Simulation summary

Within EV93, C10H10Br2N2 (space group P-1) is found to have a calculated electronic band gap of 1.07 eV. Within HSE06 hybrid DFT, In3AlAs2Sb2 (space group P-4m2) is found to have a calculated electronic band gap of 0.55 eV. SrIn2O4 (strontium indate) (space group C2/m) (lattice parameters set to SrBi2O4 values) was studied in HSE06+D3(BJ), where its calculated electronic band gap equals 1.91 eV. In the lab, SrIn2O4 (Pnma) shows an optical gap of 3.8 eV (from a Tauc plot, at an unstated temperature, by diffuse reflectance, on a powder). Within rVV10, C6H18N8O6S2 (space group P-1) (ε_biax = -3.6% in the (001) plane) is found to have a calculated electronic band gap of 2.72 eV. SrPb2N2 (space group P-3m1) (on the lattice of SrCa2N2) was studied in WC, where its calculated electronic band gap equals 0.00 eV. Within HSE12s, ZrMoWO8 (space group Cm) (under 12 GPa pressure) is found to have a calculated electronic band gap of 4.57 eV. Within revTPSS, GaAl3N4 (space group Imm2) is found to have a calculated electronic band gap of 2.60 eV. Experimentally, Al0.75Ga0.25N (alloy, wurtzite, P63mc) has a band gap of 5.25 eV (film, 300 K, deep-UV photoluminescence). MoPtGa (space group Cmmm) (lattice parameters set to MoPtAl values) was studied in optB88-vdW, where its calculated electronic band gap equals 0.00 eV. Within DFT-LDA, P (phosphorus) (space group P2/m) is found to have a calculated electronic band gap of 0.00 eV. Experimentally, P (black phosphorus) has a band gap of 0.3 eV (multilayer). C15H10O2 (space group P-1) (under 0.5 GPa pressure) was studied in GW (G0W0@r2SCAN), where its calculated electronic band gap equals 3.49 eV. La2Ni4InSi3 (space group P-4m2) (-1.5% uniaxial strain along [100]) was studied in DFT (PBEsol), where its calculated electronic band gap equals 0.00 eV. Within HSE03, YTiMoIr2 (space group I-4m2) is found to have a calculated electronic band gap of 0.00 eV. IrCo2Ni2 (space group C2/m) was studied in DFT (PBEsol), where its calculated electronic band gap equals 0.00 eV. In3Al2PSb4 (space group C2) was studied in sX-LDA, where its calculated electronic band gap equals 0.66 eV. Within HSE06 hybrid DFT, PbGe3Te4 (space group R3m) is found to have a calculated electronic band gap of 0.87 eV. KAg3ZnC6N6 (space group P312) (on the lattice of KAg3CdC6N6) was studied in HSE06 hybrid DFT, where its calculated electronic band gap equals 4.12 eV. C4H7BrClNS2 (space group Cc) (under 2 GPa pressure) was studied in HSE06+D3, where its calculated electronic band gap equals 3.58 eV. FeCo3Ni3 (space group P6_3/m) (ε_biax = -3.6% in the (0001) plane) was studied in mTASK, where its calculated electronic band gap equals 0.00 eV. Within DFT (PBEsol), a sheet of Pt3S2Te2Se2 is found to have a calculated electronic band gap of 0.76 eV. Within r2SCAN meta-GGA, In2Al5As4Sb3 (space group R3m) (lattice parameters set to Ga2Al5As4Sb3 values) is found to have a calculated electronic band gap of 0.24 eV. Y2NP (space group P4/nmm) (under 2 GPa pressure) was studied in r2SCAN meta-GGA, where its calculated electronic band gap equals 0.00 eV. Within SOGGA11-X, CsBrF2 (space group P6_3/mmc) is found to have a calculated electronic band gap of 7.09 eV. Within HSE06 hybrid DFT, Ba2CaSe3 (space group P-3m1) is found to have a calculated electronic band gap of 2.77 eV. Within r2SCAN meta-GGA, Nb7Si (space group I4/mmm) is found to have a calculated electronic band gap of 0.00 eV. Within evGW0@r2SCAN, In2Ga3As5 (space group Imm2) (ε_biax = +1% in the (001) plane) is found to have a calculated electronic band gap of 0.78 eV. Experiment gives Ga0.6In0.4As (alloy, F-43m) a band gap of 0.9 eV (polycrystal, direct, n-type, extrapolated to 0 K, optical absorption). K2TaBr6 (space group Fm-3m) was studied in SCAN, where its calculated electronic band gap equals 0.00 eV. Within DFT (PBEsol), Pd2Pt2Si (space group Cmmm) (lattice parameters set to Ni2Pd2Si values) is found to have a calculated electronic band gap of 0.00 eV. Cu2GeSeTe2 (space group Cmc2_1) was studied in DFT (PBEsol), where its calculated electronic band gap equals 0.00 eV. Within HSE06 hybrid DFT, In3Au2Co2Sb3 (space group P3m1) is found to have a calculated electronic band gap of 0.00 eV. Within HSE06 hybrid DFT, AgCu2GaSe4 (space group I-42m) is found to have a calculated electronic band gap of 0.00 eV. Within HSE06 hybrid DFT, ZnTl3AsSe4 (space group P1) (lattice parameters set to ZnIn3AsSe4 values) is found to have a calculated electronic band gap of 0.74 eV. K4WO5 (space group I4) (ε_biax = +1% in the (110) plane) was studied in HSE06 hybrid DFT, where its calculated electronic band gap equals 4.72 eV.